Computed values

Task: estimate the DFT-PBEsol result for tetragonal potassium scandium titanium oxide (KScTi2O6) [P4/mmm].
Answer: calculated direct gap E_g,dir 1.819 eV

Task: estimate the PBE+D3(BJ) result for monoclinic Hf2S2SeTe [Pm] (-1.5% strain along the [010] axis, no transverse cell relaxation) (remark: doubtful: the average over energy may be far from the value at the Fermi level itself, and can even change the other way).
Answer: DOS within ~0.4 eV of E_F 0.338 states/eV per atom

Task: estimate the PBE+D3(BJ) result for rhombohedral In2TeSe [R3m].
Answer: lattice parameter a 4.171 Å, length of lattice vector c 25.30 Å, mass density 5.700 g/cc and average nearest-neighbor distance 2.747 Å

Q: What does PET-OMAD-S (machine-learned potential) give for orthorhombic cesium copper niobium selenide (Cs2CuNbSe4) [Fddd] (under 0.5 GPa)?
A: The atomic volume is 31.5 Å3/atom.
In the lab, Cs2CuNbSe4 (Fddd) at ambient pressure shows a volume of 33.39 Å³/atom (293 K, diffraction).